Computed values

* stannite-type CCdTS, Ti_Cd center, 1/4 substitution: GGA-PBEsol (remark: doubtful) net spin magnetic moment per cell 0.296 μB, highest spin moment of any atom 0.124 μB
* Y3AlC (Pm-3m), Ga substituting for Al, 1 in 8: PET-OMat-S (machine-learned potential) substitution energy -0.30 eV
* LaVO4 (P21/c): HSE06 hybrid DFT computed largest eigenvalue gap in the neighborhood of the Fermi level 5.277 eV, computed highest occupied to lowest unoccupied eigenvalue gap 5.277 eV [experimental value: optical gap 3.4 eV (roughly, from a Tauc plot that assumes an indirect gap, at room temperature, by diffuse reflectance, on a polycrystal)]
* PdAuSnSb (P3m1, no. 156), (112̄0)-oriented surface, film 8.4 angstroms in thickness: DFT-LDA (remark: doubtful: it includes the strain energy of another functional's geometry) specific surface energy 0.95 J m-2
* strontium digermanide (Pnma, no. 62), La_Sr center (9-fold site), 1/8 substitution: r2SCAN meta-GGA a 8.653 Å, unit cell dimension b 6.592 Å, lattice parameter c 11.21 Å, mean dopant–neighbour distance over the 9 closest atoms 3.278 Å, ΔV_atom/V_atom -1.714 %
* beryllia (Pm3̄n, no. 223), N_O center, 1/24 substitution: GW (G₀W₀@r2SCAN) (remark: doubtful) computed largest eigenvalue gap in the neighborhood of the Fermi level 3.887 eV [experimental value: undoped BeO (P63mc): band gap 10.6 eV]
* UMn4P2 (P42/mnm), neutral U vacancy, 28-atom cell, from the pure elements: PET-OMat-S (machine-learned potential) E_form 3.36 eV
* Cd4Hg3Se3Te4 (Cm), neutral Se vacancy (site 2 of 3), 42-atom cell: rev-vdW-DF2 computed highest occupied to lowest unoccupied eigenvalue gap 0.033 eV
* ordered Cd₀.₂Zn₀.₈O (I4̄, no. 82), (100)-oriented surface, film 7.3 angstroms in thickness: r2SCAN+D4 ionisation energy 6.11 eV
* Cu₂SnS₂Se (Cm, no. 8), neutral Sn_Se center, 36-atom simulation cell: HSE06 hybrid DFT computed largest eigenvalue gap in the neighborhood of the Fermi level 0.274 eV, computed highest occupied to lowest unoccupied eigenvalue gap 0.274 eV
* tetragonal scheelite BVO (I4₁/a, no. 88), (101)-oriented surface, film 4.7 angstroms in thickness: GGA-PBEsol ionisation energy 6.64 eV
* BaPd2Au (R-3m), (11-20) surface, 6.9 Å film: HISS computed energy gap 0.00 eV
* Pt5Au4 (I4/mmm), (100) surface, 8.5 Å film: GGA-PBEsol specific surface energy 1.93 J m-2
* RbBS₃ (P2₁/c, no. 14), (001)-oriented surface, film 5.6 angstroms in thickness: r2SCAN meta-GGA computed energy gap 2.46 eV
* Fe₅B₂ (Cmmm, no. 65): GGA-PBEsol B_0 237 GPa
* Sc3Au2CuZn3 (P31m): HSE06 hybrid DFT N(E) within ~0.4 eV of E_F 0.520 states/eV per atom
* chalcopyrite CdSnP2 (I-42d), W substituting for Sn, 1 in 8: MACE-MPA-0 (machine-learned potential) substitution energy 1.26 eV
* FeCo₂Pt₃Ni₂ (P4mm, no. 99), (110)-oriented surface, film 7.6 angstroms in thickness: GGA-PBEsol magnetic moment 1.10 Bohr magnetons per atom
* La₈AsP₂NS₃ (C2/m, no. 12): r2SCAN meta-GGA mean separation ⟨d⟩ between phosphorus and its 6 closest neighbors 2.949 Å, mean separation ⟨d⟩ between arsenic and its 6 closest neighbors 2.987 Å
* Rb₂ThPbS₄ (P2/m, no. 10), Br_S center (next to 1 Pb, 3 Rb and 2 Th), dopant: Br, 6.25%: HSE06 hybrid DFT (remark: doubtful: a hybrid seldom loses a moment, so this one has probably kept a false state from its start) computed largest eigenvalue gap in the neighborhood of the Fermi level 2.429 eV, computed highest occupied to lowest unoccupied eigenvalue gap 0.000 eV, net spin magnetic moment per cell 0.000 μB, highest spin moment of any atom 0.000 μB
* KRhTe2 (R-3m), Pt substituting for Rh, 1 in 7: GGA-PBEsol substitution energy 0.56 eV
* CdHg₄STe₄ (Imm2, no. 44), (100)-oriented surface, film 9.0 angstroms in thickness: HSE06 hybrid DFT computed energy gap 1.46 eV
* CuFeCoSn2 (Pmma): PBEsol+DMFT maximum long-time d-shell magnetic moment in the paramagnetic phase 0.907 μB, max. instantaneous d moment 1.911 μB, m*/m_band 1.948
* Mn₂Au₉Ag (P4/mmm, no. 123), neutral Hᵢ center, 24-atom simulation cell: r2SCAN meta-GGA (remark: not the ground state) largest displacement of a host atom 0.090 Å